First-principles data

Calculations on Ni₃Fe [P4/nmm, tetragonal] with EAM (force field) yield an atomic volume of 10.8 Å³ per atom. Experimentally, Ni3Fe (Pm-3m) has a volume of 11.14 Å³/atom (diffraction).

Calculations on V3WO8 [Immm] with DFT-PBEsol yield an atomic volume of 10.1 Å³ per atom.

Calculations on PdCuIn₄ [I422, tetragonal] with DFT-PBEsol yield an atomic volume of 19.5 Å³ per atom.

Calculations on Zr₃Fe₂Cu [P4/mmm, tetragonal] with DFT-PBEsol yield an atomic volume of 15.8 Å³ per atom.

Calculations on trivanadium tetrasulfide [C2/m, monoclinic] with DFT-r2SCAN (remark: not the ground state) yield an atomic volume of 15.6 Å³ per atom. Measurements on it find a volume of 15.62 Å³/atom (diffraction).

Calculations on HfTiS₂Se₂ [C2/m, monoclinic] with rev-vdW-DF2 yield an atomic volume of 21.7 Å³ per atom.

Calculations on B19 TiAu martensite with DFT-r2SCAN yield an atomic volume of 16.9 Å³ per atom. Measurements on TiAu (Pm-3m) find a volume of 17.23 Å³/atom (diffraction).

With DFT-HSE06, we obtain for Ta₂NbCo₂Cu [I4/mmm, tetragonal] (remark: doubtful: the cells may differ in a second way, such as a distortion that only some of them made, so their differences needn't come from the stated change) an atomic volume of 14.2 Å³ per atom.

With rVV10, we obtain for In₇GaSe₈ [R3m, rhombohedral] an atomic volume of 30.0 Å³ per atom.

Calculations on Cu₂NiSn [P4/nmm, tetragonal] with DFT-PBEsol yield an atomic volume of 13.3 Å³ per atom. As measured, Cu2NiSn (Fm-3m) has a volume of 13.26 Å³/atom (diffraction).

With rev-vdW-DF2, we obtain for ZrSn₃TeS₇ [Pm, monoclinic] an atomic volume of 24.3 Å³ per atom.

With r²SCANh, we obtain for Ca3PClBr2 [P4/mmm] an atomic volume of 28.1 Å³ per atom.

Calculations on SrRuGe3 [I4mm] with DFT-r2SCAN yield an atomic volume of 20.3 Å³ per atom.

With PET-OMat-S (machine-learned potential), we obtain for Rh₃NiGa₂ [P4/mmm, tetragonal] an atomic volume of 13.6 Å³ per atom.

With rev-vdW-DF2, we obtain for AlB₄P₃Sb₂ [R3m, rhombohedral] an atomic volume of 16.1 Å³ per atom.

Calculations on La₃Y₃PSb₅ [P1, triclinic] with PET-OMat-S (machine-learned potential) yield an atomic volume of 31.1 Å³ per atom.